Computed values

AlBN2 (R3m), (0001) biaxial strain, ε = +3%
functional: GGA-PBEsol
lattice parameter along the a axis: 2.929 Å
c: 27.76 Å
density: 3.179 g/cm3
average distance from each atom to its closest neighbor: 1.669 Å
minimum first-shell coordination distance d_min of N: 1.516 Å
maximum first-shell N–neighbour separation r_max: 1.884 Å

Ba3PbSe4 (Pm-3m)
functional: GGA-PBEsol
bulk modulus K: 42 GPa

TiSiC2 (P-4m2)
functional: PET-MAD-S 1.6 (machine-learned potential)
bulk modulus K: 189 GPa

thallium tantalum selenide (I-43m)
functional: LDA
remark: doubtful: it includes the strain energy of another functional's geometry
formation energy: -0.44 eV atom⁻¹

fluorite-type LuH2 (Fm-3m), at 2 GPa
functional: GGA-PBEsol
electron-phonon resistivity at 300 K: 11.4 micro-ohm cm
observed: LuH2 (cubic fluorite, Fm-3m) at ambient pressure: resistivity 9.3 μΩ cm (295 K, four-probe resistivity)

wurtzite Si0.5Ge0.5 (P6_3mc)
functional: r²SCAN
atomic volume: 21.3 Å³ per atom

NaCl-type caesium fluoride, at p = 2 GPa
functional: LDA
hole eff. mass (directional harmonic avg.): 1.594 m₀

half-Heusler ScNiSb (F-43m)
functional: GGA-PBEsol
atomic volume: 18.3 Å³ per atom

ZrSiC2 (P3m1), -1.2% [11-20] uniaxial strain
functional: HSE06@PBE
calculated smallest valence-to-conduction band gap at the same k-point: 1.470 eV

AlB2-type VB2 (P6/mmm), +6.75% shear strain between [0001] and [11-20]
functional: r²SCAN
calculated band gap: 0.00 eV
observed: unstrained VB2 (P6/mmm): band gap 0 eV (a metal, no gap)

zinc-blende AlP (F-43m), at 1 GPa
functional: GGA-PBEsol
CBM effective mass: 0.31 m₀

orthorhombic iron diselenide, at p = 4 GPa
functional: HSE
calculated smallest valence-to-conduction band gap at the same k-point: 2.104 eV

niobium iron antimonide half-Heusler
functional: GW (G0W0 from PBE)
calculated band gap: 0.32 eV
observed: band gap 0.41 eV (room-temperature FTIR reflectance)

BeZnSeTe (R3m), +3% uniaxial strain along [0001]
functional: GLLB-SC
calculated band gap: 2.23 eV

B2 RhZn
functional: GGA-PBEsol
Poisson's ratio (Voigt–Reuss–Hill average): 0.317
aggregate compressional wave velocity VP: 5.417 km/s
speed of sound (shear waves, polycrystal): 2.802 km/s
Debye temperature (elastic): 395.4 K

AlB2N2P (P3m1)
functional: LAK
CBM effective mass: 0.42 m₀

wurtzite boron monophosphide, +2% [0001] uniaxial strain
functional: GGA-PBEsol
elastic stiffness constant C33: 419.1 GPa
elastic stiffness constant C44: 131.2 GPa
strain energy Es: 6.343 meV/atom
σ_uniaxial (tensile > 0): 8.703 GPa
Poisson's ratio (Voigt–Reuss–Hill average): 0.121
aggregate compressional wave velocity VP: 11.22 km/s
observed: unstrained BP (F-43m): Poisson's ratio 0.15 (polycrystal, derived from nanoindentation modulus and X-ray bulk modulus)

Hf2CN (P-3m1)
functional: GGA-PBEsol
formation energy: -1.31 eV atom⁻¹

antifluorite disodium selenide
functional: r²SCAN
remark: doubtful
hole eff. mass (directional harmonic avg.): 0.886 m₀

tetragonal barium dioxide, (001) biaxial strain, ε = +2.4%
functional: PBE0@PBE
calculated band gap: 4.55 eV

CdZn2SSe2 (I-4m2)
functional: GGA-PBEsol
remark: doubtful
mean high-frequency relative permittivity: 7.292
orientationally averaged refractive index in the long-wavelength limit: 2.700

ordered ZnS0.5Te0.5 (R3m), -1% [0001] uniaxial strain
functional: GLLB-SC
CBM effective mass: 0.17 m₀

Hf3ZrN4 (Pm-3m)
functional: GGA-PBEsol
formation energy: -1.98 eV atom⁻¹

cubic cadmium(II) telluride
functional: GGA-PBEsol
atomic volume: 34.4 Å³ per atom
observed: volume 34.01 Å³/atom (diffraction)